Calculations on Li2Y2Ge2Mo9O24 (R3m) with r2SCAN yield a theoretical least direct gap of 0.88 eV.

With PBE0, we obtain for LaZrF$_{7}$ (P2$_{1}$) a theoretical least direct gap of 9.41 eV, a density of 3.80 g/cm³ and an energy above competing phases of 0 meV/atom.

With HSE06, we obtain for β-bismuth orthoniobate a theoretical least direct gap of 3.85 eV and a theoretical band gap with spin-orbit coupling of 3.68 eV. Experimentally, it has an optical gap of 3.36 eV (at an unstated temperature, by diffuse reflectance, on a polycrystal).

With HSE06, we obtain for YZnON (P3m1) a theoretical least direct gap of 3.44 eV and a theoretical band gap with spin-orbit coupling of 3.43 eV.

Calculations on NiCrVO$_{5}$ (C2/c) with HSE06 yield a theoretical least direct gap of 2.95 eV.

With HSEsol, we obtain for Li$_{10}$Hg$_{2}$S$_{7}$ (Fmm2) a theoretical least direct gap of 3.69 eV, a density of 3.46 g/cm³ and an energy above competing phases of 56 meV/atom.

Calculations on SrInRuO$_{5}$ (C2/c) with r2SCAN yield a theoretical least direct gap of 1.26 eV.

Calculations on Al$_{7}$O$_{2}$F$_{17}$ (C2/c) with r2SCAN yield a theoretical least direct gap of 5.83 eV.

Calculations on SnWO$_{5}$ (P$\bar{1}$) with r2SCAN+rVV10 yield a theoretical least direct gap of 3.32 eV.

With HSE06, we obtain for Cs$_{2}$K$_{2}$Tc$_{2}$O$_{3}$(PO$_{4}$)$_{2}$ (R$\bar{3}$m) a theoretical least direct gap of 3.10 eV, a density of 4.04 g/cm³ and an energy above competing phases of 67 meV/atom.

With r2SCAN+rVV10, we obtain for MgGe$_{2}$Se$_{5}$ (C2) a theoretical least direct gap of 1.30 eV.

Calculations on FeTiSiO$_{5}$ (Cc) with r2SCAN+U yield a theoretical least direct gap of 2.05 eV.

Calculations on ZnTiSb2O6 (P-1) with r2SCAN+rVV10 yield a theoretical least direct gap of 2.46 eV.

With PBEsol, we obtain for Be$_{2}$Sb$_{2}$O$_{7}$ (P$\bar{1}$) a theoretical least direct gap of 2.64 eV.

With r2SCAN+U, we obtain for Fe$_{3}$RuO$_{6}$ (Ia$\bar{3}$) a theoretical least direct gap of 0.54 eV.

Calculations on Ra$_{2}$SiO$_{4}$ (P$\bar{3}$m1) with HSE06 yield a theoretical least direct gap of 4.76 eV.

Calculations on LaMnAsTe (Pmmn) with HSE06 yield a theoretical least direct gap of 0.85 eV and a theoretical band gap with spin-orbit coupling of 0.68 eV.

Calculations on Li$_{2}$Mg$_{4}$BiSbTe$_{2}$ (Cm) with HSE06 yield a theoretical least direct gap of 1.91 eV.

With HSE06, we obtain for hafnium zirconate (Cmmm) a theoretical least direct gap of 5.37 eV and a density of 7.29 g/cm³.

With r2SCAN+rVV10, we obtain for Sn$_{2}$NbSiS$_{6}$ (P1) a theoretical least direct gap of 0.44 eV.

With HSE06+D3, we obtain for CuPI$_{5}$ (P3) a theoretical least direct gap of 1.36 eV and a density of 4.87 g/cm³.

With HSE06, we obtain for Ag$_{5}$H$_{2}$F$_{12}$ (P2$_{1}$/c) a theoretical least direct gap of 2.45 eV.

With r2SCAN, we obtain for CsRb2AgO(NO3)F (P321) (no spin) a theoretical least direct gap of 1.19 eV.

Calculations on CsEuMgF6 (Imma) with HSE06 yield a theoretical least direct gap of 4.59 eV.

With HSEsol, we obtain for MgCd$_{2}$ZnTe$_{4}$ (I$\bar{4}$) a theoretical least direct gap of 2.07 eV, a density of 5.32 g/cm³ and an energy above competing phases of 7 meV/atom.

Calculations on SrMn$_{2}$AlAsO$_{3}$ (I4mm) with r2SCAN yield a theoretical least direct gap of 1.15 eV.

Calculations on Mg$_{3}$InN$_{3}$ (P2/m) with HSE06 yield a theoretical least direct gap of 2.07 eV.

Calculations on BiGa$_{2}$OF$_{7}$ (Imm2) with HSE06 yield a theoretical least direct gap of 6.02 eV.

Calculations on Cd$_{4}$P$_{2}$IBr (I$\bar{4}$2m) with HSE06 yield a theoretical least direct gap of 1.86 eV and a theoretical band gap with spin-orbit coupling of 1.79 eV.

Calculations on YPO4 (Cmcm) with r2SCAN yield a theoretical least direct gap of 5.40 eV. Experimentally, YPO4 (I41/amd) has an optical gap of 8.55 eV (powder, 7 K, exciton peak in VUV luminescence excitation spectrum).

With r2SCAN, we obtain for Ba$_{3}$FeWN$_{5}$ (P2$_{1}$) a theoretical least direct gap of 1.75 eV.

Calculations on SnS$_{3}$ (P3$_{1}$21) with r2SCAN+rVV10 yield a theoretical least direct gap of 2.17 eV.